Computed values

In8SeS3 (Cm) by r²SCAN → DOS within ~0.4 eV of EF 0.222 states/eV per atom, highest Gamma-point phonon wavenumber of the calculated cell 187.5 cm^-1, energy of mixing ΔE_mix (reference states: In2Se and In2S, both in space group Cmcm) 2.855 meV atom⁻¹
Pd3V (Pm-3m) by SOGGA → DOS within ~0.4 eV of EF 0.993 states/eV per atom, spin polarization near the Fermi level 73.93 %, highest spin moment of any atom 1.222 Bohr magnetons
Pd2B (Pnnm), Ga substituting for Pd, 1 in 16 by GGA-PBEsol → DOS within ~0.4 eV of EF 0.243 states/eV per atom
RuCo2Nb3Si3 (Amm2) by optB88-vdW → net magnetic moment μ 0.00 μ_B/atom
Pb6S2SeTe3(010) slab (C2/m), 13.2 Å thick by HISS → calculated smallest direct gap 1.687 eV
imiterite (HgAg2S2), (100) face, 11.6 Å thick by r²SCAN → calculated smallest direct gap 1.189 eV
TiY8 (I4/mmm) by optPBE-vdW (remark: doubtful: it includes the strain energy of another functional's geometry) → enthalpy of formation 0.11 eV/atom
Nb9Te17Se (Cm) by AM05 → DOS within ~0.4 eV of EF 0.471 states/eV per atom
trigonal silver fulminate (AgNCO) (R-3), Cu substituting for Ag, 1 in 6 by GGA-PBEsol → calculated max. energy gap near EF 2.641 eV, calculated ε(lowest unoccupied) − ε(highest occupied) 2.641 eV
HfFeMnSi2(100) slab (I-4m2), 7.4 Å thick by HSE (remark: doubtful) → E_vac − EF 4.56 eV
VZrHfS6 (R3), neutral native hafnium interstitial, supercell of 36 atoms by r²SCAN+D3(BJ) → largest displacement magnitude among host-lattice atoms 0.419 Å
AlNaRb2H6 (Fm-3m), substitutional germanium impurity at the aluminum site, 1/4 substitution by r²SCAN → unit-cell parameter a 8.338 Å, average bond length at the dopant site (6 nearest neighbors) 1.776 Å, ΔV_atom/V_atom 2.350 %
MnGe4Se5 (I4) by DFT-LDA (remark: doubtful: it includes the strain energy of another functional's geometry) → enthalpy of formation -0.19 eV/atom
In8Au3Ag (P422) by PET-OMat-S (machine-learned potential) → Voigt–Reuss–Hill shear modulus 7.97 GPa, aggregate Young's modulus Y (VRH) 22.84 GPa, highest Gamma-point phonon wavenumber of the calculated cell 128.6 cm^-1, energy of mixing ΔE_mix (reference states: AgIn2 and AuIn2, both in space group I4/mcm) -1.730 meV atom⁻¹, Voigt-Reuss-Hill Poisson ratio ν_VRH 0.432, isotropic aggregate VP 2.644 km/s
NiAs-type aluminium phosphide (P6_3/mmc) by r²SCAN → unit-cell parameter a 3.596 Å, cell parameter along the c axis 5.689 Å
CdHgS2 (R3m), (11-20) surface, 6.2 Å film by DFT-LDA → surface energy per unit area 0.56 J m⁻²
Mn3ZnC2 (P63/mmc), Cr substituting for Mn (3-fold site), 1 in 24 by r²SCAN → unit-cell parameter a 2.897 Å, cell parameter along the c axis 17.34 Å, average bond length at the dopant site (3 nearest neighbors) 1.925 Å, ΔV_atom/V_atom 0.352 %
alpha-PbO2 (Pbcn), Ni substituting for Pb, 1 in 8 by r²SCAN+rVV10 → substitution energy 1.67 eV
AuKH3 (I4/mmm), substitutional strontium impurity at the potassium site, 1/8 substitution by AM05 (remark: doubtful) → net magnetic moment of the simulation cell (spin only) 0.006 Bohr magnetons, highest spin moment of any atom 0.000 Bohr magnetons
In3Sc2Y3N8 (C2/m), neutral yttrium vacancy (site 1 of 2), supercell of 32 atoms by HSE (remark: doubtful: the moment doesn't fit the electron count, so bands are partly filled on this k-mesh) → calculated max. energy gap near EF 1.643 eV, calculated ε(lowest unoccupied) − ε(highest occupied) 0.000 eV, net magnetic moment of the simulation cell (spin only) 2.5 Bohr magnetons, highest spin moment of any atom 0.554 Bohr magnetons
Ni2Pt(010) slab (Cmcm), 11.0 Å thick by optB88-vdW (remark: doubtful) → spin polarization near the Fermi level -63.97 %
InCuPdRh (F-43m) by r²SCAN+SOC → enthalpy of formation -0.35 eV/atom
stannite HgCu2GeS4, substitutional bromine impurity at the sulfur site, 1/16 substitution by r²SCAN+D3(BJ)-ATM → substitution energy 1.05 eV
Ba2BiTaO6 (R-3), Rh substituting for Ta, 1 in 4 by DD-r²SCANH → calculated max. energy gap near EF 0.951 eV, calculated ε(lowest unoccupied) − ε(highest occupied) 0.791 eV, net magnetic moment of the simulation cell (spin only) 2 Bohr magnetons, highest spin moment of any atom 1.213 Bohr magnetons; vs measured: Ba2BiTaO6 (R-3): band gap = 3.2 eV (film, 40 nm, optical absorption)